Calculations on a sheet of Ta2NbVTeSe7 with hybrid DFT (HSE06) yield a calculated energy band gap of 0.00 eV.
With PBE0, we obtain for orthorhombic Ba2SnTiO6 in Amm2 a calculated largest gap near EF of 4.654 eV and a calculated highest occupied to lowest unoccupied eigenvalue gap of 4.654 eV.
Calculations on a neutral O interstitial in ZrWC2 in R-3m (28-atom cell) with RPBE yield a density of states N(E) averaged over approximately EF ± 0.4 eV of 0.291 states/eV per atom.
Calculations on neutral lithium in an interstitial position in hexagonal Y2ScAlO6 in P-6m2 (pure-element reservoirs, 30-atom supercell) with DFT (PBEsol) yield a ΔEf of 1.21 eV.
With hybrid DFT (HSE06), we obtain for tetragonal PbO in P4/nmm a calculated lowest direct bandgap of 3.109 eV. Measurements on it find a smallest direct gap of 2.84 eV (300 K, optical absorption).
Calculations on monoclinic Mo6C5 in C2/m with MACE-MPA-0 (machine-learned potential) yield an arithmetic mean of the Voigt and Reuss shear moduli of 105.5 GPa, a Young's modulus E in the Hill approximation of 278.8 GPa, a VRH Poisson's ratio of 0.321, a longitudinal wave speed cL in a polycrystal of 6.907 km/s, a polycrystalline shear wave velocity of 3.548 km/s and a θD^el of 524.9 K.
Calculations on orthorhombic Fe3Co2Ni in Cmmm with MACE-MPA-0 (machine-learned potential) (remark: doubtful: it relaxed to a cell whose proportions differ from the given one's by over 8%) yield an average volume per atom of 11.7 Å³ per atom.
Calculations on FeB-type HfSi in Pnma with optB88-vdW yield a density of states N(E) averaged over approximately EF ± 0.2 eV of 0.202 states/eV per atom.
Calculations on the (110) surface of ZnSnSb2 in I-42d (8.9 Å film) with HSE03 yield an ionization energy of 4.77 eV.
With DFT (r2SCAN), we obtain for germanium on the silicon site (next to 3 Co, 6 Si and 1 Ti) in trigonal TiCoNiSi6 in P3m1 (site fraction 1/24) a density of states N(E) averaged over approximately EF ± 0.4 eV of 0.248 states/eV per atom.
With DFT (PBE), we obtain for monoclinic K3Na3Sb2O8 in P2 (remark: doubtful: it includes the strain energy of another functional's geometry) an E_f of -1.45 eV atom⁻¹.
Calculations on orthorhombic Ge3Si7 in Imm2 with GFN1-xTB (tight binding) yield a bulk modulus of 80 GPa.
Calculations on the (11-20) face of trigonal Ga3As2Sb in P3m1 (d_slab = 6.3 Å) with AM05 yield a calculated lowest direct bandgap of 0.557 eV.
Calculations on the (100) surface of PdAg3 in I4/mmm (4.1 Å film) with DFT (PBE) yield a mean nearest-neighbour (NN) spacing of 2.782 Å, a vertical distance between the film's topmost and bottommost nuclei of 2.387 Å and a separation of the closest pair of atoms of 2.778 Å.
With TPSS, we obtain for the (11-20) surface of Cd2MgS3 in P3m1 (6.1 Å film) an ionization energy of 5.99 eV.
Calculations on an atomically thin sheet of monoclinic HfZrN2Cl2 in C2/m (1L nanosheet) with PET-OMat-S+D3(BJ) (machine-learned potential) yield an E_f of -2.05 eV atom⁻¹.